* Fe₉Ge in C2/m, (010) facet, 6.0 Å thick film: HSE12s calculated band gap 0.00 eV
* Ti₂C, (100) thin film, around 10 Å in thickness: r²SCAN calculated band gap 0.00 eV
* La₂PdIn₂ in C2/m, (110) facet, 11.2 Å thick film: r²SCAN+SOC calculated band gap 0.00 eV
* Ba₆Pt₂Au in P3̄1m, (101̄0) facet, 20.5 Å thick film: HSE06 calculated band gap 0.00 eV
* Sc₂InN, (101̄0) thin film, around 14 Å in thickness, indices relative to the ordered structure's axes, outermost In exchanged for Ga: HSE06 calculated band gap 0.00 eV
* MgSc₃Ru₂ in P4/mmm, (110) facet, 9.1 Å thick film: GGA-PBEsol calculated band gap 0.00 eV
* corundum-type In₂O₃ in R3̄c, (112̄0) facet, 8.3 Å thick film: HISS calculated band gap 2.92 eV; vs expt.: bulk In2O3 (corundum type, R-3c): band gap = 3.0 eV (approximate)
* Mn2Ni4Zn3 in C2/m, (110) surface, 9.9 Å film: HSE06 calculated band gap 0.00 eV
* KNaO in Cmmm: optB88-vdW calculated band gap 0.73 eV
* HfNbInC in P3̄m1, (112̄0) facet, 8.1 Å thick film: HSE06 calculated band gap 0.00 eV
* KGdS₂ in R3̄m, (112̄0) facet, 6.1 Å thick film: HSE06 calculated band gap 2.50 eV; vs expt.: KGdS2 (R-3m): band gap = 3.76 eV (doped, band edge in photoluminescence excitation)
* MgY4Zn2Al in R-3m: r²SCAN calculated band gap 0.00 eV
* Co₄PtNi in P6/mmm, (112̄0) facet, 8.0 Å thick film: r²SCAN calculated band gap 0.00 eV
* W₆CoNi₃Al₆ in P6̄: HSE06 calculated band gap 0.00 eV
* Ti2ZnAl3 in Cmmm, (100) surface, 7.7 Å film: r²SCAN calculated band gap 0.00 eV
* Bi2O2S in Pnnm: HSE06 calculated band gap 1.60 eV
* L1₂-ordered Pd₃Ag, (111) facet, 11.3 Å thick film: r²SCAN calculated band gap 0.00 eV
* Ge₄Se₇O in P1: HSE06 calculated band gap 2.24 eV
* Sc4BiTe3 in Cmmm: LDA calculated band gap 0.00 eV
* FeIr₅ in Cm, (010) facet, 8.1 Å thick film: HSE12s calculated band gap 0.00 eV
* RhNiAl₂ in Fm3̄m, (110) facet, 12.4 Å thick film: HSE03+SOC calculated band gap 0.00 eV
* Mg₄Pt₂PdAu in R3̄m, (101̄0) facet, 6.5 Å thick film: GGA-PBEsol calculated band gap 0.00 eV
* ZrGeSSe₃ in Cmc2₁, 2D sheet, 2-layer slab: HSE06+D3 calculated band gap 1.56 eV
* Pt₃Cu, (110) thin film, ~10 Å slab cut parallel to {100} of the cubic parent structure, with Ti occupying the outermost Pt sites: r²SCAN calculated band gap 0.00 eV